Simulation summary

DFT (r2SCAN) gives Lu2Fe24C (lutetium iron carbide) (P4/mmm) a magnetic moment of 2.23 μB per atom.
r2SCAN+U predicts that LiTl9Mn3F24 (lithium thallium manganese fluoride) (P4/mmm) has a mass density of 6.72 g/cm^3 and a decomposition energy ΔEd (compound minus competing phases) of 14 meV atom⁻¹.
HSE06+D3 predicts that LaTiO2N (P212121) has a cell volume per atom of 11.8 Å3/atom.
DFT (r2SCAN) predicts that VMo3H4 (vanadium molybdenum hydride) (P63/mmc) has a calculated E_gap of 0.00 eV.
r2SCAN+U+rVV10 predicts that Mn2WO6 (manganese tungsten oxide) (P6322) has a magnetic moment of 0.22 μB per atom.
r2SCAN+U gives LiCoPO4 (Cc) (element: Li) a hull distance of the fully Li-depleted structure of 65 meV atom⁻¹.
DFT (r2SCAN) predicts that Sr2CaUO6 (strontium calcium uranium oxide) (C2/m) has a cell volume per atom of 15.3 Å3/atom.
DFT (r2SCAN) predicts that OsBeSi (osmium beryllium silicide) (I4mm) has a G of 208 GPa and a Young's modulus of elasticity of 491 GPa.
hybrid DFT (HSE06) predicts that MnBr2 (manganese bromide) (P-3m1) has a calculated Eg (direct) of 4.61 eV. As measured, MnBr2 (P-3m1) has a band gap of 5.1 eV (film, 2 layers, 1.7 K, scanning tunnelling spectroscopy).
r2SCAN+rVV10 gives BiPoI (P3m1) a magnetic moment of 0.00 μB per atom.
DFT (r2SCAN) predicts that IrTeBr (P63mc) has an electronic contribution to the dielectric constant from r2SCAN of 9.17.
r2SCAN+rVV10 predicts that Li2TcI6 (lithium technetium iodide) (P-31m) has a calculated E_gap of 0.81 eV.
DFT (r2SCAN) gives VFe2Co (F-43m) a calculated E_gap of 0.00 eV.
DFT-PBE predicts that LiEu2AlO4 (lithium europium aluminum oxide) (P21/m) has a magnetic moment of 1.75 μB per atom.
DFT (r2SCAN) gives Ta5Al3C (P63/mcm) a cell volume per atom of 15.4 Å3/atom.
r2SCAN+rVV10 predicts that TlMo3S3 (thallium molybdenum sulfide) (P63/m) has a magnetic moment of 0.00 μB per atom.
r2SCAN+rVV10 gives the Cs-Pb-Sn compound Cs2PbSn (Cc) a mass density of 5.14 g/cm^3, a decomposition energy ΔEd (compound minus competing phases) of 18 meV atom⁻¹ and an energy of cohesion of 2.44 eV per atom.
r2SCAN+U gives Sr3TiTcO7 (strontium titanium technetium oxide) (I4mm) a cell volume per atom of 13.1 Å3/atom.
DFT (r2SCAN) predicts that ThPt2P2 (thorium platinum phosphide) (P4/nmm) has a mass density of 12.70 g/cm^3, a decomposition energy ΔEd (compound minus competing phases) of 144 meV atom⁻¹, an energy of cohesion of 5.86 eV per atom and a Fermi-level density of states of 0.40 per eV per atom.
r2SCAN+D4 gives PHF2 (P212121) a cell volume per atom of 12.8 Å3/atom.
r2SCAN+U gives Y2FeAlO6 (yttrium iron aluminum oxide) (P21/c) a calculated Eg (direct) of 2.77 eV.
r2SCAN+rVV10 predicts that CuSc2InS4 (copper scandium indium sulfide) (Cmcm) has an E_form of -1.49 eV per atom.
hybrid DFT (HSE06) predicts that CsH2PO4 (P21/m) has a calculated E_gap of 7.28 eV.
r2SCAN+rVV10 gives K2SeBr6 (Fm-3m) a mass density of 3.81 g/cm^3, a decomposition energy ΔEd (compound minus competing phases) of 8 meV atom⁻¹ and an energy of cohesion of 2.50 eV per atom.